Computed values

Q: What does DFT-HSE06 give for Gd2O5C (#40)?
A: The theoretical minimum vertical gap between the valence and conduction bands is 5.96 eV.

Q: What does DFT-HSE06 give for Cs2CaU2O7 (I4/mmm)?
A: The theoretical minimum vertical gap between the valence and conduction bands is 3.77 eV.

Q: What does DFT-HSE06 give for CsV3O6(TeO3)2 (P63)?
A: The theoretical minimum vertical gap between the valence and conduction bands is 4.13 eV, the theoretical band gap with SOC is 4.11 eV and the theoretical minimum direct band gap with spin-orbit coupling is 4.11 eV.

Task: estimate the DFT-r2SCAN result for NpCaK2F8 (#119).
Answer: theoretical minimum vertical gap between the valence and conduction bands 1.80 eV and theoretical band gap with SOC 1.54 eV

Q: What does DFT-HSE06 give for Co(IO3)2 (P21)?
A: The theoretical minimum vertical gap between the valence and conduction bands is 3.69 eV and the theoretical band gap with SOC is 3.67 eV.
As measured, Co(IO3)2 (P21) has a band gap of 3.7 eV (powder, optical absorption edge).

Q: What does DFT-HSE06 give for BaAmP2O8 (#15)?
A: The theoretical minimum vertical gap between the valence and conduction bands is 2.10 eV.

Task: estimate the DFT-HSE06 result for Mn2SnCl6 (P-31m).
Answer: theoretical minimum vertical gap between the valence and conduction bands 4.07 eV and theoretical band gap with SOC 3.89 eV

Task: estimate the DFT-HSE06 result for RbK2MoO4 (Fmm2).
Answer: theoretical minimum vertical gap between the valence and conduction bands 2.15 eV

Task: estimate the r²SCAN+U result for Mn2O(PO4)2 (Pnma).
Answer: theoretical minimum vertical gap between the valence and conduction bands 0.90 eV

Task: estimate the r²SCAN+rVV10 result for BaGeAs2 (#15).
Answer: theoretical minimum vertical gap between the valence and conduction bands 0.93 eV

Q: What does r²SCAN+U+rVV10 give for VAgI3 (#148)?
A: The theoretical minimum vertical gap between the valence and conduction bands is 2.66 eV and the theoretical band gap with SOC is 2.56 eV.

Task: estimate the r²SCAN+U result for K2ScNp3O12 (C2/m).
Answer: theoretical minimum vertical gap between the valence and conduction bands 1.53 eV and theoretical band gap with SOC 1.07 eV

Task: estimate the r²SCAN+rVV10 result for IrPCl2 (P3m1).
Answer: theoretical minimum vertical gap between the valence and conduction bands 2.87 eV and theoretical band gap with SOC 2.30 eV

Q: What does DFT-HSE06 give for LiY2NbO6 (P21/c)?
A: The theoretical minimum vertical gap between the valence and conduction bands is 5.30 eV and the theoretical band gap with SOC is 5.15 eV.

Task: estimate the DFT-HSE06 result for UHgMgI6 (#149).
Answer: theoretical minimum vertical gap between the valence and conduction bands 1.44 eV

Q: What does DFT-HSE06 give for TaMnZn2O6 (#1)?
A: The theoretical minimum vertical gap between the valence and conduction bands is 2.99 eV and the theoretical band gap with SOC is 2.73 eV.